DFT results

When tetragonal Ti$_{2}$Al in I4/mcm is calculated with DFT-PBEsol, the electronic density of states near the Fermi level (within about 0.2 eV) is 1.209 states/eV per atom, the direction-averaged ω$_{p}$ is 3.514 eV, the basal-plane Drude plasma energy ħω_p is 3.234 eV, the c-axis unscreened plasma energy is 4.016 eV, the orientationally averaged ρλ figure of merit is 11.09 10⁻¹⁶ Ω m² and the resistivity–mean free path product in the basal plane is 12.33 10⁻¹⁶ Ω m². We ran HISS+SOC on orthorhombic Ga$_{2}$BiSbO$_{8}$ in Immm and found that its computed direct gap E$_{g}$,dir is 3.212 eV and its hole effective mass (harmonic mean over directions) is 1.304 mₑ. We ran DFT (r2SCAN) on tetragonal GaAl$_{2}$P$_{2}$As in I$\bar{4}$m2 and found that its computed bandgap is 1.85 eV. We ran TM on rhombohedral Pd$_{3}$Si$_{2}$ in R$\bar{3}$m ((0001) in-plane biaxial strain of -2.4%) and found that its volume per atom is 13.6 Å³ per atom. When rhombohedral YTiP$_{2}$ in R$\bar{3}$m is calculated with DFT (r2SCAN), the electrical resistivity at 300 K is 30.7 μΩ cm. When rhombohedral AgLiSn$_{2}$Br$_{6}$ in R3 (constrained to the NaLiSn$_{2}$Br$_{6}$ lattice) is calculated with DFT-PBEsol, the static dielectric constant is 21.5. In experiments on ScRu (Pm-3m), the volume is 16.43 Å³/atom (diffraction). We ran DFT-PBEsol on B2 ScRu in Pm-3m and found that its volume per atom is 15.9 Å³ per atom. When YTi2Mn3 in P4/mmm is calculated with DFT-PBEsol (remark: without LO-TO splitting), the highest Γ-point phonon frequency is 248 cm-1. Experiment gives unstrained MgGa2Se4 (defect chalcopyrite-like, tetragonal, I-4) a band gap of 2.96 eV (powder, 300 K, UV-Vis-NIR diffuse reflectance). We ran DFT (r2SCAN) on defect chalcopyrite MgGa$_{2}$Se$_{4}$ (constrained to the MgAl$_{2}$Se$_{4}$ lattice) and found that its computed direct gap E$_{g}$,dir is 2.484 eV. We ran PBEsol+SOC on trigonal Fe$_{2}$CoIr$_{6}$ in P$\bar{3}$1m ((0001) in-plane biaxial strain of +3%) and found that its net magnetic moment μ is 0.76 μB per atom. We ran mBEEF on tetragonal Ag$_{2}$PdSn in P4/mmm and found that its volume per atom is 17.5 Å³ per atom. When rhombohedral ordered PbS$_{0.6}$Se$_{0.4}$ in R$\bar{3}$m is calculated with SevenNet-l3i5 (machine-learned potential) (remark: without LO-TO splitting), the highest Γ-point phonon frequency is 225 cm-1. We ran SG4 on hexagonal SrIr$_{3}$B$_{2}$ in P6/mmm and found that its volume per atom is 13.5 Å³ per atom. We ran MACE-MPA-0 (machine-learned potential) on VMoPt4 in Pmmm and found that its volume per atom is 15.1 Å³ per atom. When Mg2Zn3CdSe4Te2 in Cm is calculated with SCAN+rVV10, the computed bandgap is 0.92 eV. When monoclinic K$_{2}$SiF$_{2}$Cl$_{4}$ in C2/m is calculated with DFT-PBEsol, the electron band mass is 0.62 mₑ. We ran HSE06+D3 on AgNCO in P21/m (-4.5% uniaxial strain along [100]) and found that its computed bandgap is 4.42 eV. When orthorhombic Na$_{2}$ZrO$_{3}$ in Cmmm is calculated with HSE12, the computed bandgap is 5.35 eV. When orthorhombic Y$_{2}$Fe$_{4}$SiGe$_{3}$ in Amm2 is calculated with DFT (r2SCAN) (remark: doubtful: it relaxed to a cell whose proportions differ from the given one's by over 8%), the electronic density of states near the Fermi level (within about 0.4 eV) is 0.411 states/eV per atom, the electron spin polarization in an energy window around E$_{F}$ is -19.49 %, the Voigt–Reuss–Hill shear modulus is 63.28 GPa, the Young's modulus E in the Hill approximation is 161.1 GPa, the highest Γ-point phonon frequency of the simulation cell is 386.4 cm-1 and the largest atomic spin magnetic moment is 2.745 μB. We ran HSEsol on rhombohedral CaAl$_{2}$B$_{2}$O$_{7}$ in R32 (8 GPa) and found that its computed direct gap E$_{g}$,dir is 6.671 eV. When tetragonal RuNiCuAl$_{3}$ in P4mm is calculated with DFT (r2SCAN), the volume per atom is 12.7 Å³ per atom. When monoclinic In$_{5}$GaN$_{6}$ in P2/m is calculated with DFT-PBEsol, the volume per atom is 12.1 Å³ per atom. When monoclinic Ba$_{3}$SrPt$_{2}$I$_{2}$ in Pm is calculated with hybrid DFT (HSE06), the enthalpy of formation is -1.26 eV atom⁻¹. We ran DFT (r2SCAN) on cubic Ta$_{3}$Hg in Pm$\bar{3}$n and found that its lowest Γ-point phonon frequency excluding acoustic modes (imaginary reported as negative) is 61.18 cm-1. When trigonal ordered PdSe$_{0.5}$S$_{1.5}$ in P$\bar{3}$m1 is calculated with r²SCAN+rVV10, the electronic density of states near the Fermi level (within about 0.4 eV) is 0.320 states/eV per atom. When monoclinic ordered Cd$_{0.2}$Zn$_{0.8}$O in C2/m is calculated with MACE-MPA-0 (machine-learned potential), the volume per atom is 10.9 Å³ per atom. When trigonal YSc$_{2}$Al$_{3}$N$_{6}$ in P3m1 is calculated with DFT (r2SCAN), the electron band mass is 0.37 mₑ. When tetragonal CaBiO$_{2}$I in I4mm (constrained to the PbBiO$_{2}$I lattice) is calculated with DFT (r2SCAN), the lowest photon energy hν with α ≥ 10 μm⁻¹ is 3.234 eV, the spectral reflectance at 589 nm is 17.31 %, the refractive index at a wavelength of 589 nm is 2.425, the k at 589 nm is 0.000, the refractive index at a wavelength of 193 nm is 2.402 and the k at 193 nm is 1.734. We ran hybrid DFT (HSE06) on tetragonal Hf$_{2}$Cu$_{2}$Si$_{2}$AsP in P4mm and found that its electronic density of states near the Fermi level (within about 0.2 eV) is 0.104 states/eV per atom, its Voigt–Reuss–Hill shear modulus is 91.50 GPa, its Young's modulus E in the Hill approximation is 225.4 GPa, its C11 is 271.7 GPa, its C12 is 91.76 GPa and its C13 is 85.63 GPa. We ran DFT-PBEsol on monoclinic Rb$_{2}$NaInBr$_{4}$ in P2/m and found that its polycrystalline transverse sound velocity is 1.406 km s⁻¹ and its Debye temperature from elastic constants is 143.0 K. We ran SCAN on YAl3C3 in P63/mmc (remark: doubtful: it includes the strain energy of another functional's geometry) and found that its enthalpy of formation is -0.47 eV atom⁻¹. We ran r²SCAN+rVV10 on tetragonal Cs$_{2}$NiF$_{5}$ in P4/mmm and found that its volume per atom is 20.2 Å³ per atom.